| Compound | Symmetry | System | Theory | Remark | Result | measured |
|---|---|---|---|---|---|---|
| AuAg3In2 | Pm | - | DFT-r2SCAN | - | volume 19 Å³ per atom | - |
| wurtzite BP | - | - | DFT (LDA) | - | volume 11 Å³ per atom | BP (F-43m): volume 11.77 Å³/atom (diffraction) |
| TiNiSi | C2/m | - | DFT (LDA) | - | calculated band gap 0.0 eV | - |
| orthorhombic Hg₂Zn₃S₄Se | Imm2 | in the Cd₂Zn₃S₄Se lattice | r²SCAN+rVV10 | - | calculated smallest direct gap 0.924 eV | - |
| tetragonal TaIrCu₂ | I4/mmm | - | WC | - | density of states within about 0.2 eV of the Fermi level 0.505 states/eV per atom; mean Fermi velocity 4.558 10⁵ m/s | - |
| hexagonal YBiCu₂O₄ | P6̄m2 | 2/2 SL | DFT-r2SCAN | - | mean electron effective mass 0.59 electron masses | - |
| rhombohedral Ga₃AlBAs₅ | R3m | - | DFT-PBEsol | doubtful: differences from other cells or methods may come from unequal k-meshes, smearings or other settings; without LO-TO splitting | highest zone-center phonon frequency 610 cm⁻¹ | - |
| tetragonal TaO | P4/nmm | uniaxial strain ε = -1.2% along [001] | DFT (LDA) | - | volume 11 Å³ per atom | unstrained TaO (Fm-3m): volume 10.50 Å³/atom (diffraction) |
| trigonal InMnGaF₆ | P312 | (0001) plane strained biaxially by -1.5% | PET-OMat-S (machine-learned potential) | - | energy relative to the unstrained cell 2.079 meV/atom; mean in-plane stress, positive in tension -1.275 GPa | - |
| orthorhombic CrGe₂ | Fmmm | - | optB88-vdW | - | calculated band gap 0.0 eV | - |
| rhombohedral AgB | R3̄m | - | DFT-PBEsol | - | resistivity times mean free path, ρλ (along c) 16.85 10⁻¹⁶ Ω m² | - |
| tetragonal TaNbCrRu | P4mm | - | r²SCAN+rVV10 | - | density of states within about 0.2 eV of the Fermi level 0.338 states/eV per atom; mean Fermi velocity 4.215 10⁵ m/s | - |
| moncheite (PtTe₂) | - | - | optB88-vdW | - | density of states within about 0.2 eV of the Fermi level 0.437 states/eV per atom; mean Fermi velocity 5.418 10⁵ m/s | - |
| Sn2TeSe6 | C2/m | - | OFR2 | doubtful: it includes the strain energy of another functional's geometry | formation energy -0.3 eV per atom | - |
| monoclinic KHClI | Pm | - | DFT-r2SCAN | - | formation energy -1.2 eV per atom | - |
| A15 Ta₃Pt | - | - | PET-OMAD-S (machine-learned potential) | without LO-TO splitting | highest zone-center phonon frequency 251 cm⁻¹ | - |